Crystal & Symmetry & Functional & Calculated band gap E$_{g}$ [eV] & experiment \\
\hline
orthorhombic barium chloride & - & HSE & 6.3 & - \\
OsAsTe & P2$_{1}$/c & r²SCAN & 1.4 & - \\
CrSCl & I41md & HSE & 2.8 & - \\
Na2AgP & P63/mmc & HSE & 0.2 & - \\
Mg3TeO6 & R-3 & HSE & 5.1 & - \\
LiBe(SO$_{4}$)F & C2 & HSE & 8.6 & - \\
K$_{2}$BeC$_{4}$ & I-42d & HSE & 4.8 & - \\
Pb$_{4}$SnTeS$_{4}$ & R3m & HSE & 0.6 & - \\
NaB$_{2}$CN & Pbcm & HSE & 1.6 & - \\
calcite CaCO3 & R-3c & optB86b-vdW & 5.1 & - \\
cesium hexachloroniobate(V) & R-3m & HSE & 3.0 & - \\
Ge(NH$_{3}$)Br$_{2}$ & P2$_{1}$/m & HSE & 3.9 & - \\
beryllium diboride & Cmcm & r²SCAN & 0.0 & - \\
Sc2AlGe2 & C2/m & r²SCAN & 0.0 & - \\
K$_{2}$TlAg$_{3}$S$_{3}$ & Cmcm & r2SCAN+rVV10 & 1.8 & - \\
sodium bromate & P2$_{1}$3 & HSE & 6.3 & optical gap = 4.85 eV (single crystal, fundamental absorption, indirect transitions, optical absorption) \\
FeCrSe$_{2}$ & P-3m1 & r²SCAN & 0.0 & - \\
half-Heusler LiBeAs & - & HSE & 2.4 & - \\
thallium(III) chloride & P6$_{3}$/m & HSE & 2.9 & - \\
Ti2Ta7O9 & C2/m & GGA-PBE & 0.0 & - \\
cubic CaSiO3 perovskite & Pm-3m & GGA-PBE & 3.5 & - \\
SnBr2 & Pnma & r2SCAN+rVV10 & 2.6 & band gap = 3.4 eV (powder, 300 K, diffuse reflectance) \\
KVWCl$_{6}$ & P1 & HSE & 2.8 & - \\
permingeatite (Cu$_{3}$SbSe$_{4}$) & - & GGA-PBE & 0.0 & band gap = 0.3 eV (polycrystal, Goldsmid-Sharp thermal gap from the measured Seebeck maximum) \\